Calculated properties

At the HSE06 level, HfZrRuCo in F-43m (remark: without LO-TO splitting) shows a top zone-centre optical mode of 203 1/cm.
At the PBEsol level, Fe4IrRhSi2 in P-4m2 shows a ρ of 10.09 g/cm3, a mean NN distance of 2.482 angstrom, a lattice constant a of 4.069 angstrom, a c-axis lattice parameter of 5.713 angstrom and a Rh-site bond length averaged over the 8 nearest neighbours of 2.480 angstrom.
At the r2SCAN+D3(BJ) level, C7H3IN4 in P21 (at 3 GPa) shows a V/N of 11.3 Å³ per atom. In the lab, C7H3IN4 (P21) at ambient pressure shows a volume of 13.22 Å³/atom (100 K, diffraction).
According to SCAN, WPd4 in I4/m has a computed band gap E_g of 0.00 eV.
At the HSE06 level, PbHfSiO5 in C2/c shows a computed minimum direct band gap of 4.889 eV and a hole effective mass (harmonic mean over directions) of 1.123 m_e.
At the PBEsol level, RuNiAu5Al in Pmm2 shows a R at 589 nm of 61.09 %, a 589 nm refractive index of 3.066, a 589 nm extinction coefficient of 3.871 and a 193 nm extinction coefficient of 1.772.
According to SevenNet-0 (machine-learned potential), V6SnSb in Pm-3 has a V/N of 15.2 Å³ per atom.
According to HSE06, AuRh7 in Fm-3m (uniaxial ε_[110] = +2.4%, ε_⊥ = 0) has an electronic DOS in a window of about ±0.2 eV centered on the Fermi energy of 1.081 states/eV per atom, a strain energy of 9.728 meV per atom and a uniaxial stress (tension positive) of 8.893 GPa.
At the MACE-MPA-0 (machine-learned potential) level, Cu2In in C2/m (remark: doubtful: it relaxed to a cell whose proportions differ from the given one's by over 8%) shows a structural energy difference relative to the P63/mmc form of -24.76 meV per atom.
At the mBEEF level, BaPb5 in P6/mmm (remark: doubtful: it includes the strain energy of another functional's geometry) shows a ΔE_f of -0.35 eV per atom.
According to PBEsol, AlVO4 in I41/amd has a ΔE_f of -2.55 eV per atom.
According to PBEsol+DMFT, SnNi5 in P-62m has a maximum long-time d-shell magnetic moment in the paramagnetic phase of 0.199 Bohr magnetons, a maximum instantaneous local moment of a d shell of 1.012 Bohr magnetons and a mass enhancement m*/m of 1.863.
According to HSE06, Na2SnSeTe in P21/m has a computed band gap E_g of 1.28 eV.
At the SevenNet-0 (machine-learned potential) level, Ag2MnGaSe4 in Aem2 shows an ω_max(Γ) of the simulation cell of 229.6 1/cm and an energy relative to the I-4 ordering of 11.77 meV per atom.
According to LDA, La2Ir3GaSi4 in P-4m2 (at 1.5 GPa) has an electronic DOS in a window of about ±0.2 eV centered on the Fermi energy of 0.651 states/eV per atom.
At the LDA level, SrTiO3 in R3m (remark: doubtful) shows a ΔE_f of -3.68 eV per atom. Experimentally, SrTiO3 (Pm-3m) has a formation enthalpy of -1672.4 kJ/mol (298 K).